Compound & Space group & System & Theory & Average volume per atom [Å³/atom] & observed \\
\hline
BaZnO$_2$ & Cmcm, orthorhombic & biaxially strained by +1% in the (010) plane & DFT (r2SCAN) & 15.7 & unstrained BaZnO2 (P3121): volume = 16.84 Å³/atom (diffraction) \\
TlAlPAs & Cc, monoclinic & - & MACE-MPA-0 (machine-learned potential) & 25.4 & - \\
Ag$_2$GeS$_2$Te & Imm2, orthorhombic & - & DFT (PBEsol) & 24.4 & - \\
Sn$_3$Si$_6$C & Imm2, orthorhombic & at 4 gigapascals & DFT (r2SCAN) & 20.8 & - \\
Zr$_2$InSn & P4/mmm, tetragonal & - & hybrid DFT (HSE06) & 22.0 & - \\
NbS & I4$_1$md, tetragonal & - & DFT (r2SCAN) & 15.6 & NbS (P-6m2): volume = 15.55 Å³/atom (diffraction) \\
chalcopyrite CuGaSe2 & I-42d & - & DFT (PBEsol) & 21.5 & volume = 21.76 Å³/atom (293 K, diffraction) \\
PtS & P42/m & - & hybrid DFT (HSE06) & 17.1 & PtS (P42/mmc): volume = 18.36 Å³/atom (diffraction) \\
monoclinic Cu2GeS3 & Cc & -0.75% biaxial strain in the (001) plane & HISS & 18.2 & - \\
Ti2GeN & P63/mmc & - & optB88-vdW & 13.1 & - \\
Ti$_2$Pt$_2$GeSi & P$\bar{4}$m2, tetragonal & biaxially strained by +1.2% in the (001) plane & DFT (r2SCAN) & 17.4 & - \\
ZrZn & Pm$\bar{3}$m, cubic & - & DFT (PBEsol) & 17.8 & volume = 18.56 Å³/atom (diffraction) \\
KNaGe$_2$H$_6$ & Pm, monoclinic & - & DFT (r2SCAN) & 15.6 & - \\
InLaYAl & F$\bar{4}$3m, cubic & - & r2SCAN-L & 27.0 & - \\
MgLaAu2Zn2 & P-3m1 & - & SCAN+rVV10 & 19.9 & - \\
CsInBr$_2$ & R$\bar{3}$m, rhombohedral & - & DFT (LDA) & 37.5 & - \\
SrLa$_2$Te$_2$F$_4$ & I4/mmm, tetragonal & - & DFT (r2SCAN) & 21.3 & - \\
CsPdO6Cl & P312 & - & DFT (PBEsol) & 15.2 & - \\
HfZrAu$_4$Cu$_2$Zn$_4$ & C2/m, monoclinic & - & hybrid DFT (HSE06) & 16.6 & - \\
zinc-blende GaN & - & biaxially strained by +1.2% in the (110) plane & DFT (PBEsol) & 11.6 & unstrained GaN (P63mc): volume = 11.52 Å³/atom (diffraction) \\
CaF2-type PtAl$_2$ & - & - & DFT (r2SCAN) & 17.2 & volume = 17.20 Å³/atom (diffraction) \\
RePd$_2$ & Cmcm, orthorhombic & - & CHGNet 0.3.0 (machine-learned potential) & 15.1 & - \\
Tl$_2$PtBr$_5$F & I4mm, tetragonal & - & DFT (LDA) & 25.9 & - \\
AgPbTeF & P4/nmm, tetragonal & at 1.5 gigapascals & DFT (PBEsol) & 21.3 & - \\